MnSnBr4 in P21212 | r²SCAN+U+rVV10 | maximum altermagnetic spin splitting: 0.15 eV | average altermagnetic spin splitting: 0.037 eV | energy of the lowest non-altermagnetic order relative to the lowest altermagnetic order: 0.5 meV per magnetic atom
TaO2I in Cmcm | r²SCAN+rVV10 | bulk elastic modulus: 64 GPa
EuPb in P4/mmm | r2SCAN | net spin moment: 0.00 μ_B/atom
orthorhombic BaCu2S2 in Pnma | HSEsol | calculated minimum direct energy gap: 1.96 eV | mass density: 5.82 g/cc | energy above the convex hull of competing phases: -38 meV per atom; vs observed: band gap = 2.3 eV (α)
monoclinic Li2MnO3 | r²SCAN+U | mass density: 3.93 g/cc | energy above the convex hull of competing phases: -82 meV per atom; vs observed: density = 3.868 g/cm³ (monoclinic C/2m, powder, pycnometry)
TlSbP2Se6 in P21 | r²SCAN+rVV10 | reaction energy for release of solid selenium: 0.24 eV per Se atom | mass fraction released as Se in the first step: 27.5 %
ErReSi3 in P63/mmc | r2SCAN | formation energy from the elements: -0.42 eV/atom
triclinic Lu2B4O8(C2O4) in P-1 | HSE06 | calculated bandgap: 5.42 eV
triclinic Pb3C12ClF5 in P1 | HSE06 | calculated minimum direct energy gap: 0.15 eV
Sr2NiOsO6 in I4/m | r²SCAN+U | formation energy from the elements: -2.16 eV/atom
LuFe2O4 in R-3m | r²SCAN+U+rVV10 | calculated bandgap: 0.00 eV; vs observed: optical gap = 0.5 eV (roughly, the onset of charge transfer from Fe²⁺ to Fe³⁺, at an unstated temperature, from optical transmittance, on a single crystal)
tetragonal Ni2GeSe4 in P-4m2 | r²SCAN+rVV10 | formation energy from the elements: -0.25 eV/atom